VTi3Si2Ge2 (space group Pm) (-1.2% biaxial strain in the (010) plane) was studied in r²SCAN, where its length of lattice vector a equals 4.925 Å, its b-axis length equals 3.695 Å, its c lattice constant equals 6.468 Å, its ρ equals 5.587 g/cm^3, its mean NN distance equals 2.482 Å and its minimum distance from Ge to its nearest neighbors equals 2.503 Å.

Within PET-OMAD-S (machine-learned potential), HgCdSTe (space group P3m1) is found to have a frequency of the lowest Γ-point optical mode (negative values denote imaginary frequencies) of 18.40 cm^-1.

Fe2Mo (space group No. 194) (+3% biaxial strain in the (10-10) plane, other dimensions held) was studied in PBEsol (remark: doubtful), where its density of states N(E) averaged over approximately E_F ± 0.4 eV equals 1.212 states/eV per atom, its spin polarization near E_F equals 9.52 %, its max. atomic spin moment m_s equals 1.287 μ_B, its E_strain equals 36.47 meV/atom and its mean in-plane normal stress in the tension-positive convention equals 15.58 GPa.

Within RPBE, BaSr2O3 (space group No. 164) is found to have a frequency of the lowest Γ-point optical mode (negative values denote imaginary frequencies) of 65.25 cm^-1.

Within PBEsol, GeSi3C3Sn (space group Pm) is found to have a mean atomic volume of 15.0 Å^3/atom.

ordered Ge0.5Si0.5O2 (space group No. 82) (-1.2% biaxial strain in the (110) plane) was studied in PBE (remark: doubtful), where its hole conductivity effective mass (directional harmonic mean) equals 4.828 m0.

Within MACE-MPA-0 (machine-learned potential), LaAlTa2O8 (space group No. 5) (remark: without LO-TO splitting) is found to have a maximum zone-center phonon frequency (no LO-TO splitting) of 794 cm^-1.

Within PBE+D3(BJ), LiCu2 (space group No. 191) (remark: without LO-TO splitting) is found to have a maximum zone-center phonon frequency (no LO-TO splitting) of 364 cm^-1.

KTlCl2 (space group No. 164) was studied in PW91, where its effective mass of electrons equals 0.45 m0.

Within LDA+U, a 2D slab of NiH2O2 is found to have a CBM depth below vacuum of 1.52 eV.

In the lab, Fe3Ga (Fm-3m) shows an ordered moment of 2.5 μB (for Fe). D03 Fe3Ga (space group No. 225) was studied in PBE, where its density of states N(E) averaged over approximately E_F ± 0.2 eV equals 0.857 states/eV per atom, its average electron speed at the Fermi level equals 2.722 10⁵ m/s, its spin polarization near E_F equals -42.52 % and its max. atomic spin moment m_s equals 2.367 μ_B.

Within r²SCAN, BiRuO3 (space group No. 161) (-1.2% uniaxial strain along [0001]) is found to have a mean strain normal to the load axis of 0.254 %.

Within PBEsol, TiCoSi (space group No. 189) is found to have a density of states N(E) averaged over approximately E_F ± 0.2 eV of 0.723 states/eV per atom.

Within PBEsol, CsInCl4 (space group No. 166) is found to have a mean atomic volume of 29.5 Å^3/atom.

Within PBE, Hf3GeO8 (space group No. 38) (on the lattice of Hf3ZrO8) (remark: doubtful) is found to have a mean NN distance of 1.996 Å.

Within LAK, a sheet of GeSe (+0.8% uniaxial strain in its plane, at right angles to a shortest lattice vector) (remark: doubtful) is found to have an ionization potential (IP) of 6.26 eV.

Within PBE, Pb3Si5 (space group No. 25) is found to have a mean atomic volume of 27.9 Å^3/atom.

AuGaTe2 (space group I41/amd) was studied in PBE (remark: doubtful), where its relative energy E_rel (reference: P4/nmm ordering) equals -0.173 meV/atom.

Within PBEsol, Pb3Ti2SiO9 (space group No. 123) (at 10 GPa) is found to have a calculated lowest direct bandgap of 1.056 eV.

RuCoAl2 (space group P4/mmm) was studied in PW91, where its density of states N(E) averaged over approximately E_F ± 0.2 eV equals 0.523 states/eV per atom and its average electron speed at the Fermi level equals 4.141 10⁵ m/s.

Li2TaVO6 (space group No. 83) was studied in HSE06, where its calculated lowest direct bandgap equals 2.140 eV.

Mn4Ir3RhSi4 (space group Pm) (-2.4% uniaxial strain along [010]) was studied in LAK, where its calculated E_gap equals 0.00 eV.

Within PBE, CsLiTa2O6 (space group No. 225) is found to have a mean atomic volume of 13.4 Å^3/atom.

Ni2GeSi (space group P21/m) (+1.6% biaxial strain in the (100) plane, other dimensions held) was studied in RPBE, where its calculated E_gap equals 0.00 eV.

Measurements on unstrained Zr2Al (I4/mcm) find a = 6.854, c = 5.501 Å (powder, X-ray diffraction). Measurements on unstrained Zr2Al (phase not stated) find a density of 5.654 g/cm³ (X-ray density). Within PBEsol, Zr2Al (space group No. 140) (+1.6% biaxial strain in the (001) plane) is found to have a length of lattice vector a of 6.894 Å, a c lattice constant of 5.205 Å, a ρ of 5.622 g/cm^3, a mean NN distance of 2.818 Å, a minimum distance from Zr to its nearest neighbors of 2.926 Å and a d_max from Zr to its first coordination shell of 3.707 Å.

Mn3Ni4AgO12 (space group No. 148) was studied in r²SCAN, where its max. atomic spin moment m_s equals 3.230 μ_B.

Mg2CdO3 (space group No. 12) was studied in PBEsol, where its calculated E_gap equals 1.93 eV.

Within PBEsol, KAgTe (space group P4/nmm) (+0.5% uniaxial strain along [100]) is found to have an E_strain of 0.099 meV/atom and a longitudinal stress in uniaxial tension (+) or compression (−) of 0.215 GPa.

A 2D slab of ordered HfSe1.5S1.5 was studied in r2SCANh (remark: doubtful), where its ionization potential (IP) equals 6.37 eV.

Within PBE, BeCd2HgTe4 (space group No. 6) (+1.5% biaxial strain in the (010) plane, other dimensions held) is found to have a hole conductivity effective mass (directional harmonic mean) of 0.126 m0, an E_strain of 3.788 meV/atom and a mean in-plane normal stress in the tension-positive convention of 1.308 GPa.

ordered Sn0.75Ge0.25O2 (space group No. 12) (+3% biaxial strain in the (001) plane) was studied in r²SCAN, where its hole conductivity effective mass (directional harmonic mean) equals 1.737 m0.

SbB5N6 (space group No. 156) was studied in LDA (remark: doubtful: it includes the strain energy of another functional's geometry), where its formation energy from the elements equals -0.85 eV/atom.